Calculated properties

Formula, Symmetry, Case, Theory, Remark, top zone-centre optical mode [1/cm], experimental value
rhombohedral Pb2MgSnTe4, "R3m, rhombohedral", (11-20) in-plane biaxial strain of -1%, DFT-HSE06, without LO-TO splitting, 204, -
monoclinic Rb2PbCd2Se4, "C2/m, monoclinic", -, PET-MAD-S 1.6 (machine-learned potential), without LO-TO splitting, 197, -
HfZr2Se3S3, P1, -, rVV10, without LO-TO splitting, 293, -
tetragonal PtRh4Ti5, "P4/mmm, tetragonal", -, PET-OMat-S (machine-learned potential), without LO-TO splitting, 266, -
tetragonal Ni2Ag2SnSb, "P4mm, tetragonal", -, MACE-MPA-0 (machine-learned potential), without LO-TO splitting, 188, -
tetragonal MnCr2CuN, "P4/mmm, tetragonal", -, DFT-HSE06, without LO-TO splitting, 552, -
monoclinic HgPtCl6, "C2/m, monoclinic", +1.5% uniaxial deformation along [001], HSE06+D3, without LO-TO splitting, 346, -
trigonal GaAlNP, "P3m1, trigonal", in the GaAlNAs lattice, SevenNet-l3i5 (machine-learned potential), without LO-TO splitting, 627, -
hexagonal NiSn, "P6_3/mmc, hexagonal", -, DFT-HSE06, without LO-TO splitting, 263, -
LiTiPdGa, F-43m, -, PET-OMAD-S+D3(BJ) (machine-learned potential), without LO-TO splitting, 442, -
MgCdZn2S4, I-42m, -0.75% uniaxial strain along [110], DFT-r2SCAN, without LO-TO splitting, 374, -
tetragonal Mg3BN3, "P4/mmm, tetragonal", +3% biaxial (001) strain at constant perpendicular cell length, DFT-r2SCAN, without LO-TO splitting, 1745, -
1T-TaSe2, "P-3m1, trigonal", +0.8% uniaxial deformation along [11-20], HSE06+D3(BJ), without LO-TO splitting, 287, -
tetragonal NbVAu2, "P4/mmm, tetragonal", (110) in-plane biaxial strain of -0.75%, PET-OMat-S (machine-learned potential), without LO-TO splitting, 192, -
orthorhombic InGa2P3, "Pmm2, orthorhombic", -, DFT-r2SCAN, without LO-TO splitting, 379, -
monoclinic RbHBrI, "Pm, monoclinic", -, DFT-r2SCAN, without LO-TO splitting, 1636, -
In2Al2PBi3, P-4m2, -, DFT-r2SCAN, without LO-TO splitting, 311, -
rhombohedral Zr3C, "R-3c, rhombohedral", -, MACE-MPA-0 (machine-learned potential), without LO-TO splitting, 458, -
cubic LiCaCoH6, "F-43m, cubic", -, DFT (LDA), without LO-TO splitting, 1926, -
wurtzite SiGe, P63mc, at 1 GPa, DFT-HSE06, without LO-TO splitting, 424, "Si0.5Ge0.5 (diamond-type random alloy, Fd-3m): highest zone-centre phonon = 490 cm⁻¹ (film, 300 K, Raman scattering)"
Ru2Pt3Ag, P4/mmm, on the lattice of Ru2Ni3Ag, DFT-PBEsol, without LO-TO splitting, 313, -
monoclinic ordered KTe0.5S1.5, "Cc, monoclinic", -, DFT-PBEsol, without LO-TO splitting, 351, KTe0.5S1.5 (P21/c): highest zone-centre phonon = 371 cm⁻¹ (far-infrared spectroscopy)
orthorhombic Li2MgCdBiSb, "Pmm2, orthorhombic", -, DFT-HSE06, without LO-TO splitting, 312, -
tetragonal Hf4TaW3Si4, "I-42m, tetragonal", (001) in-plane biaxial strain of -1.5%, MACE-MPA-0 (machine-learned potential), without LO-TO splitting, 354, -